Nb2V3Ru3 in Cmmm by DFT-r2SCAN -> volume 15 Å³/atom
Ta2Te3 in No. 11 by DFT-r2SCAN -> volume 28 Å³/atom; vs observed: Ta2Te3 (C2/m): volume = 25.83 Å³/atom (diffraction)
Mg3Pd2Au4Zn3 in Imm2 by DFT-PBEsol -> volume 16 Å³/atom
PtPd3Te4Se4 in No. 8 by rev-vdW-DF2 -> volume 22 Å³/atom
CrCo2 in No. 11 by MEAM (force field) -> volume 11 Å³/atom
Mg4La2PtCu in No. 38 by DFT-r2SCAN -> volume 23 Å³/atom
NiCu3 in R-3m by DFT-r2SCAN -> volume 11 Å³/atom
Lu6Al2N in No. 225 by r²SCAN+SOC -> volume 22 Å³/atom